DFT results

## tetragonal HfCuAl2 (space group #123)
optB88-vdW results
volume: 16 Å³/atom

## Sr5SSe4 (space group I4/mmm), at 1 GPa
revTPSS results
volume: 30 Å³/atom

## PdSn2 (space group Pnnm)
r2SCAN results
volume: 23 Å³/atom
measured: PdSn2 (I41/acd): volume 21.37 Å³/atom (diffraction)

## monoclinic AuInTe4 (space group #12), -3% biaxial strain parallel to (001)
HSE06 results
volume: 30 Å³/atom

## hexagonal Zr2Zn2GaAl (space group #187)
optPBE-vdW results
volume: 18 Å³/atom

## monoclinic Ag2VPO6 (space group #12), +2% biaxial strain parallel to (010)
PBEsol results
volume: 13 Å³/atom
measured: unstrained Ag2VPO6 (C2/m): volume 12.33 Å³/atom (diffraction)

## HgZn3STe3 (space group P3m1), +0.8% biaxial strain in the (10-10) plane
MACE-MPA-0 (machine-learned potential) results
volume: 29 Å³/atom

## tetragonal MnFeZn4 (space group #123)
HSE06 results
remark: doubtful
volume: 14 Å³/atom

## monoclinic NaSbO2 (space group #15)
r2SCAN results
volume: 15 Å³/atom

## tetragonal GaBP2 (space group #115), -1.2% biaxial strain parallel to (110)
PET-OMat-S (machine-learned potential) results
volume: 16 Å³/atom

## tetragonal Zn2SnSiAs4 (space group #82)
LDA results
volume: 22 Å³/atom

## monoclinic Li2BiSbTe4 (space group #10)
r2SCAN+D3(BJ) results
volume: 28 Å³/atom

## ScGeSbSe4 (space group R3m)
rVV10 results
volume: 26 Å³/atom

## tetragonal Cs2LiAuF6 (space group #139)
MACE-MPA-0 (machine-learned potential) results
volume: 20 Å³/atom

## orthorhombic InBNP (space group #26)
PBEsol results
volume: 14 Å³/atom

## Nb3Se2Te4 (space group P3m1), at 4 GPa
r2SCAN+rVV10 results
volume: 24 Å³/atom